Computed values

[r²SCAN] Ti6Si2B in P-62m: bulk modulus = 158 GPa
[r²SCAN] Y3Ga3Cr2O12 in Ia-3d: bulk modulus = 177 GPa
[r²SCAN] RbMoSbO6 in P41: bulk modulus = 98 GPa
[r2SCAN+rVV10] Er4HfAs2Se2S in Immm: bulk modulus = 100 GPa
[GGA-PBEsol] InO in R-3m: bulk modulus = 113 GPa
[r2SCAN+U] ZnMnIn4O8 in F-43m: bulk modulus = 153 GPa
[r2SCAN+U] Hg2Ni3TeO8 in R-3m: bulk modulus = 138 GPa
[r2SCAN+rVV10] Rb2CdGeTe4 in Fddd: bulk modulus = 15 GPa
[r²SCAN] CaOs3B2 in P6/mmm: bulk modulus = 251 GPa
[r²SCAN] orthorhombic VIr: bulk modulus = 278 GPa
[r2SCAN+rVV10] ZrNi2Al4Si in I4/mmm: bulk modulus = 137 GPa
[r²SCAN] Tc3N in P63/mmc: bulk modulus = 352 GPa
[r²SCAN] SiBCP in R3m: bulk modulus = 191 GPa
[r²SCAN] Mn2Fe3Ni3 in P4/mmm: bulk modulus = 166 GPa
[r²SCAN] Zr3N4 in Pnma: bulk modulus = 206 GPa; vs experiment: Zr3N4 (cubic, I-43d): bulk modulus 224 GPa
[r2SCAN+rVV10] AlSb in Pbam: bulk modulus = 50 GPa; vs experiment: AlSb (F-43m): bulk modulus 58.2 GPa
[r2SCAN+rVV10] In4WO5 in I4/m: bulk modulus = 96 GPa
[r2SCAN+rVV10] Ge5As4P25 in P1: bulk modulus = 50 GPa
[r²SCAN] La2Be2O5 in C2/c: bulk modulus = 153 GPa
[r²SCAN] V5Se2S6 in C2/m: bulk modulus = 71 GPa
[r²SCAN] Li8CuAg2AuSb4 in I-42m: bulk modulus = 54 GPa
[r²SCAN] CdIn2SiP4 in I-42m: bulk modulus = 75 GPa
[GGA-PBEsol] W2ReO8F in C2/m: bulk modulus = 229 GPa
[r²SCAN] SnTa2MoSe3S3 in P3m1: bulk modulus = 46 GPa
[r²SCAN] FeCoB in Fmmm: bulk modulus = 263 GPa
[r²SCAN] Hf2IrAl3 in R-3m: bulk modulus = 164 GPa
[r2SCAN+rVV10] Sc3Au3Sb4 in I-43d: bulk modulus = 95 GPa
[r²SCAN] HfZrO3S in P21/c: bulk modulus = 158 GPa
[r²SCAN] Hg3UO6 in R-3: bulk modulus = 51 GPa
[r2SCAN+U] Mg2NiO3 in P-3m1: bulk modulus = 181 GPa
[r2SCAN+U] MnAl2GeO6 in R3: bulk modulus = 222 GPa
[r2SCAN+rVV10] ordered Mg0.5Zn0.5GeP2 in I-4: bulk modulus = 79 GPa